Calculated properties

monoclinic AlInSi2S6 (Cm, #8), -1.2% axial strain in the [100] direction by r2SCAN+D3(BJ) → lattice parameter a 11.98 Å, b-axis length 3.468 Å, unit-cell edge length c 10.01 Å, crystallographic density D_x 3.118 g/cm3, average nearest-neighbor distance 2.212 Å, shortest In–neighbor distance in the first coordination shell 2.648 Å
rhombohedral MoV2S6 (R-3, #148), +2.4% axial strain in the [11-20] direction by rVV10 → lattice parameter a 5.628 Å, unit-cell edge length c 17.54 Å, crystallographic density D_x 3.990 g/cm3, average nearest-neighbor distance 2.384 Å, shortest Mo–neighbor distance in the first coordination shell 2.437 Å, longest Mo bond length in the first coordination shell 2.448 Å
cubic caesium silver bismuth bromide, P = 2 GPa by HSE06 → lattice parameter a 11.13 Å, crystallographic density D_x 5.117 g/cm3, average nearest-neighbor distance 2.998 Å, shortest Bi–neighbor distance in the first coordination shell 2.808 Å, longest Bi bond length in the first coordination shell 2.808 Å, change in cell volume -7.271 % [measured: Cs2AgBiBr6 (cubic double perovskite, Fm-3m) at ambient pressure: a = 11.27 Å (single crystal, single-crystal X-ray diffraction)]
trigonal MgCd3S3Se (P3m1, #156), under biaxial strain of +1.2% in the (0001) plane by r²SCAN → lattice parameter a 4.221 Å, unit-cell edge length c 13.43 Å, crystallographic density D_x 4.302 g/cm3, average nearest-neighbor distance 2.551 Å, shortest S–neighbor distance in the first coordination shell 2.518 Å, longest S bond length in the first coordination shell 2.561 Å
tetragonal Cs2MgCl4 (I4/mmm, #139) by r²SCAN → lattice parameter a 5.102 Å, unit-cell edge length c 16.96 Å, crystallographic density D_x 3.248 g/cm3, average nearest-neighbor distance 2.809 Å, mean nearest-neighbor distance d_NN(Cl) 2.526 Å
CsH (P63/mmc) by r²SCAN → lattice parameter a 4.376 Å, unit-cell edge length c 7.606 Å, crystallographic density D_x 3.526 g/cm3, average nearest-neighbor distance 3.162 Å [measured: CsH (cubic, Fm-3m): density = 3.42 g/cm³ (298 K)]
RuCuBi2O6 (R3), at 2 GPa by GGA-PBEsol (remark: not the ground state) → lattice parameter a 5.614 Å, crystallographic density D_x 9.286 g/cm3, average nearest-neighbor distance 2.055 Å, shortest Ru–neighbor distance in the first coordination shell 1.965 Å, longest Ru bond length in the first coordination shell 1.993 Å, change in cell volume -7.222 %
orthorhombic BaSnZnSb2 (Cmc21, #36), P = 1 GPa by r²SCAN → lattice parameter a 4.740 Å, b-axis length 17.68 Å, unit-cell edge length c 7.380 Å, crystallographic density D_x 6.067 g/cm3, average nearest-neighbor distance 2.946 Å, shortest Sn–neighbor distance in the first coordination shell 2.963 Å
rhombohedral BaSrPdGa (R3m, #160) by r²SCAN → lattice parameter a 4.468 Å, unit-cell edge length c 25.47 Å, crystallographic density D_x 4.537 g/cm3, average nearest-neighbor distance 2.958 Å, shortest Ga–neighbor distance in the first coordination shell 2.580 Å, longest Ga bond length in the first coordination shell 2.580 Å
Mg2HgZn2O5 (R3m), at 6 GPa by r²SCAN → lattice parameter a 3.212 Å, unit-cell edge length c 40.98 Å, crystallographic density D_x 6.258 g/cm3, average nearest-neighbor distance 1.955 Å, shortest O–neighbor distance in the first coordination shell 1.903 Å, longest O bond length in the first coordination shell 2.198 Å
rhombohedral Fe7Co (R-3m, #166) by r²SCAN → lattice parameter a 4.033 Å, unit-cell edge length c 19.74 Å, crystallographic density D_x 8.059 g/cm3, average nearest-neighbor distance 2.453 Å
TaW3 (Immm), +1% biaxial strain in the (001) plane by r²SCAN → lattice parameter a 3.226 Å, b-axis length 4.562 Å, unit-cell edge length c 8.970 Å, crystallographic density D_x 18.43 g/cm3, average nearest-neighbor distance 2.750 Å, shortest Ta–neighbor distance in the first coordination shell 2.788 Å
monoclinic Sc3In2AlN6 (P2/m, #10) by r²SCAN → lattice parameter a 5.525 Å, b-axis length 3.166 Å, unit-cell edge length c 7.799 Å, crystallographic density D_x 5.789 g/cm3, average nearest-neighbor distance 2.205 Å, lattice parameter β (conventional cell) 90.30 °
rhombohedral TlScF6 (R-3, #148), +1.2% axial strain in the [0001] direction by r²SCAN → lattice parameter a 5.322 Å, unit-cell edge length c 14.89 Å, crystallographic density D_x 4.955 g/cm3, average nearest-neighbor distance 2.038 Å, shortest F–neighbor distance in the first coordination shell 2.019 Å, longest F bond length in the first coordination shell 2.166 Å
tetragonal Mg2SeTe (I-42d, #122), P = 6 GPa by r²SCAN → lattice parameter a 5.981 Å, unit-cell edge length c 11.91 Å, crystallographic density D_x 3.979 g/cm3, average nearest-neighbor distance 2.541 Å, shortest Mg–neighbor distance in the first coordination shell 2.492 Å, longest Mg bond length in the first coordination shell 2.687 Å
orthorhombic CuSn4 (Ccce, #68) by GGA-PBEsol → lattice parameter a 6.290 Å, b-axis length 11.82 Å, unit-cell edge length c 6.280 Å, crystallographic density D_x 7.661 g/cm3, average nearest-neighbor distance 2.754 Å, shortest Cu–neighbor distance in the first coordination shell 2.754 Å